Computed values

With PET-OMAD-S (machine-learned potential), we obtain for BaCaSb4 [Pm] (-1% biaxial strain in the (100) plane) an energy relative to the unstrained structure of 1.230 meV atom⁻¹ and an average of the two in-plane principal stresses (tension taken as positive) of -0.615 GPa.
With RPBE, we obtain for a 2D form of MoSe2 an average in-plane Young's modulus of the sheet of 97.13 N/m.
With PBEsol, we obtain for NaOH [Pbcm] ((010) in-plane biaxial strain of +1.5%, no out-of-plane cell relaxation) a CBM effective mass of 0.43 m0.
With PBE, we obtain for ceria (CeO2) (-1% axial strain in the [110] direction) a minimum optical phonon frequency ω_min at the Γ point (imaginary modes negative) of 254.0 cm-1.
Calculations on RuPdGeSi [P21] with PET-OMat-S (machine-learned potential) yield a formation energy of -0.42 eV/atom.
With PBEsol, we obtain for ScMnSi [P-62m] (no spin) a lattice parameter along the a axis of 6.660 Å, a cell parameter along the c axis of 3.370 Å, a density of 4.925 g/cc and a mean distance to the closest neighbouring atom of 2.504 Å. Experimentally, ScMnSi (Fe2P type, P-62m) has a = 6.551, c = 3.861 Å (X-ray diffraction) and a density of 4.44 g/cm³ (X-ray density, X-ray diffraction).
With revPBE, we obtain for PdPtCo2Si2 [P-4m2] (+4.5% [001] uniaxial strain, lateral dimensions fixed) a DOS near EF (about ±0.2 eV) of 0.560 states/eV per atom.
Calculations on ordered MgS0.25Se0.25Te0.5 [P-42m] (biaxially strained by +0.5% in the (001) plane) with PBEsol yield a lattice strain perpendicular to the (001) planes of -0.758 %.
Calculations on Sn2NaAs2 [R-3m] (biaxially strained by +1% in the (0001) plane) with PBEsol yield a lattice parameter along the a axis of 4.044 Å, a cell parameter along the c axis of 27.30 Å, a density of 5.287 g/cc, a mean distance to the closest neighbouring atom of 2.774 Å, a shortest As–neighbor distance in the first coordination shell of 2.698 Å and a longest center-to-vertex distance in the As coordination polyhedron of 2.698 Å. Measurements on unstrained Sn2NaAs2 (trigonal layered, SnAs bilayers, R-3m) find a = 4.004, c = 27.594 Å (hexagonal setting, powder XRD).
With TPSS, we obtain for BiHg2 [Fd-3m] a DOS near EF (about ±0.2 eV) of 0.513 states/eV per atom.
Calculations on Sn2CuCoNb2 [P3m1] (+3% axial strain in the [1-100] direction) with PET-OMat-S (machine-learned potential) yield an energy relative to the unstrained structure of 5.662 meV atom⁻¹ and a longitudinal stress in uniaxial tension (+) or compression (−) of 3.310 GPa.
With PBEsol, we obtain for CsCl-type RuZr (biaxially strained by +1.2% in the (001) plane) a cell volume per atom of 17.1 A^3/atom. As measured, unstrained RuZr (Pm-3m) has a volume of 17.21 Å³/atom (diffraction).